DFT results

CsHoSe2 (R-3m) by DFT (r2SCAN) -> net magnetic moment μ 1.00 Bohr magnetons per atom
UAsS (P4/nmm) by DFT (LDA) -> net magnetic moment μ 0.71 Bohr magnetons per atom; vs observed: saturation moment per atom = 0.39 μB (4.2 K, spontaneous moment from easy-axis magnetisation)
PtNiTiSc3 (P4/mmm), m/n superlattice, m = 1, n = 1 by AM05 -> net magnetic moment μ 0.00 Bohr magnetons per atom
Co4NbTi (F-43m), m/n superlattice, m = 1, n = 1 by vdW-DF-cx -> net magnetic moment μ 0.17 Bohr magnetons per atom
AlGaNi2Fe2Ti2 (P-4m2) by DFT-PBEsol -> net magnetic moment μ 0.14 Bohr magnetons per atom
Y2FeAu (P4/mmm) by DFT-PBEsol (remark: doubtful) -> net magnetic moment μ 0.25 Bohr magnetons per atom
hcp nickel by DFT (r2SCAN) -> net magnetic moment μ 0.67 Bohr magnetons per atom; vs observed: Ni (fcc, Fm-3m): saturation moment per atom = 0.62 μB
Pd4NiCu3 (P4/mmm) by DFT (r2SCAN) -> net magnetic moment μ 0.20 Bohr magnetons per atom
Mn3Ti3O (P-31m), m/n superlattice, m = 2, n = 2 by hybrid DFT (HSE06) -> net magnetic moment μ 1.44 Bohr magnetons per atom
CrMn (P4/mmm), m/n superlattice, m = 3, n = 3 by DFT (r2SCAN) (remark: doubtful) -> net magnetic moment μ 1.28 Bohr magnetons per atom
CoRuNiAl (P4/nmm), 1 + 1 superlattice by DFT-PBEsol -> net magnetic moment μ 0.40 Bohr magnetons per atom
Co2Ru3Os3Sc4 (R-3m), m/n superlattice, m = 1, n = 1 by LDA+SOC -> net magnetic moment μ 0.03 Bohr magnetons per atom
Co3Ir (Imm2) by hybrid DFT (HSE06) -> net magnetic moment μ 1.74 Bohr magnetons per atom
Pd6CoZn (P-3m1), m/n superlattice, m = 2, n = 2 by optPBE-vdW -> net magnetic moment μ 0.37 Bohr magnetons per atom
Ni3CoS4 (P-43m) by DFT-PBEsol -> net magnetic moment μ 0.17 Bohr magnetons per atom
CrMnAsP (Pm), 1 + 1 superlattice by DFT (r2SCAN) -> net magnetic moment μ 0.78 Bohr magnetons per atom